First-principles data

Compound & Space group & experimental value & Theory & Remark & ΔE$_{f}$ [eV atom⁻¹] \\
\hline
Ni3Cu3Al2 & P-4m2 & - & PBEsol & - & -0.35 \\
TaW & P2/m & - & PBE & - & -0.04 \\
GeSb2SeTe3 & Imm2 & - & SevenNet-0 (machine-learned potential) & - & -0.10 \\
PdCo$_{3}$Si$_{4}$ & No. 6 & - & PET-OMat-S (machine-learned potential) & - & -0.51 \\
Co$_{5}$AuSn$_{2}$ & No. 38 & - & PET-OMat-S (machine-learned potential) & - & 0.14 \\
HfO$_{2}$ & No. 12 & HfO2 (monoclinic, P21/c): formation enthalpy -1144.7 kJ/mol (298 K) & SevenNet-l3i5 (machine-learned potential) & - & -3.51 \\
InGa$_{2}$Al$_{3}$N$_{6}$ & No. 8 & - & PET-OMat-S (machine-learned potential) & - & -0.85 \\
Mo6GaAs & Pm-3 & - & PBE & - & -0.11 \\
GaInO3 & P63/mmc & - & LDA & - & -2.03 \\
SnSi$_{5}$C$_{6}$ & No. 5 & - & PBEsol & - & -0.06 \\
TaZrS$_{4}$ & No. 10 & - & r2SCAN+rVV10 & doubtful: it includes the strain energy of another functional's geometry & -1.52 \\
antiperovskite Sc$_{3}$AlC & - & - & revPBE & - & -0.65 \\
PbGe & No. 166 & - & MACE-MPA-0 (machine-learned potential) & doubtful: it includes the strain energy of another functional's geometry & 0.22 \\
sinoite (Si$_{2}$N$_{2}$O) & - & formation enthalpy -888 kJ/mol (powder, 298.15 K, Knudsen-cell mass spectrometry) & PBE & doubtful: it includes the strain energy of another functional's geometry & -1.64 \\
W2SeTe3 & P3m1 & - & LAK & doubtful: it includes the strain energy of another functional's geometry & -0.02 \\
B32 LiZn & - & - & r2SCAN & - & -0.20 \\